{"formula": "trigonal ZnCdTe₂", "sg": "P3m1", "case": "under biaxial strain of -0.8% in the (0001) plane", "xc": "PBE", "lowest q = 0 optical phonon frequency ν_opt (minus sign if imaginary) [1/cm]": 33.80}
{"formula": "TaReS2Te2", "sg": "P-6m2", "xc": "r2SCAN+D3(BJ)", "density of states within about 0.2 eV of the Fermi energy [states/eV per atom]": 0.732}
{"formula": "BP", "sg": "Fmm2", "xc": "r2SCAN+rVV10", "theoretical E_g (direct) [eV]": 1.032, "experiment": "BP (F-43m): smallest direct gap 4.25 eV (film, photo- and electroreflectance)"}
{"formula": "hexagonal NbTaN₂", "sg": "P6̄", "xc": "PBEsol", "heat of formation [eV per atom]": -1.4}
{"formula": "tetragonal BiLaBa", "sg": "I4/mmm", "xc": "MACE-MPA-0 (machine-learned potential)", "lowest q = 0 optical phonon frequency ν_opt (minus sign if imaginary) [1/cm]": 42.31}
{"formula": "tetragonal Sn₈Ni₃Co", "sg": "P4/mmm", "xc": "LDA", "heat of formation [eV per atom]": -0.2}
{"formula": "monoclinic Al₄Ni₃Pt", "sg": "Pm", "xc": "PBEsol", "a-axis lattice constant [Å]": 5.064, "b lattice parameter [Å]": 3.924, "lattice parameter c [Å]": 5.341, "density [g/cm³]": 7.838, "mean NN distance [Å]": 2.430, "β angle of the conventional unit cell [°]": 107.0}
{"formula": "orthorhombic TaAlO₄", "sg": "Pbcn", "case": "under biaxial strain of -0.8% in the (010) plane", "xc": "PBEsol", "atomic volume [A^3/atom]": 10, "experiment": "unstrained TaAlO4 (Pbcn): volume 10.06 Å³/atom (diffraction)"}
{"formula": "tetragonal MgSnPbS₃", "sg": "I4mm", "xc": "PBEsol", "hole effective mass m_h* harmonically averaged over directions [mₑ]": 0.185}
{"formula": "2H-GaAs", "case": "under biaxial strain of +0.75% in the (0001) plane", "xc": "PET-OMAD-S (machine-learned potential)", "atomic volume [A^3/atom]": 23, "experiment": "unstrained GaAs (F-43m): volume 22.59 Å³/atom (diffraction)"}
{"formula": "rhombohedral Al₁₀TiNb", "sg": "R3̄", "xc": "PET-OMAD-S (machine-learned potential)", "lowest q = 0 optical phonon frequency ν_opt (minus sign if imaginary) [1/cm]": 141.5}
{"formula": "orthorhombic Ti₃NbO₈", "sg": "Pmm2", "xc": "r2SCAN", "heat of formation [eV per atom]": -3.1}
{"formula": "trigonal Ga₂Li₂SSe₃", "sg": "P3m1", "case": "in the In₂Ga₂SSe₃ lattice", "xc": "PBE+D3(BJ)", "lowest q = 0 optical phonon frequency ν_opt (minus sign if imaginary) [1/cm]": -126.4}
{"formula": "tetragonal Na₃SeS₂", "sg": "P4/mmm", "xc": "MACE-MPA-0 (machine-learned potential)", "elastic modulus C11 [GPa]": 20.61, "elastic modulus C12 [GPa]": 58.52, "elastic modulus C13 [GPa]": 7.51, "elastic modulus C33 [GPa]": 88.30, "elastic modulus C44 [GPa]": 12.07}
{"formula": "Mn3Co6Ga2Sn", "sg": "P-3m1", "case": "on the lattice of Mn3Co6Ga2Ge", "xc": "PBEsol", "total magnetic moment per atom [Bohr magnetons per atom]": 1.1}
{"formula": "TaN", "sg": "P-62m", "case": "+1% biaxial strain in the (0001) plane", "xc": "PBEsol", "atomic volume [A^3/atom]": 11, "experiment": "unstrained TaN (P-62m): volume 11.34 Å³/atom (diffraction)"}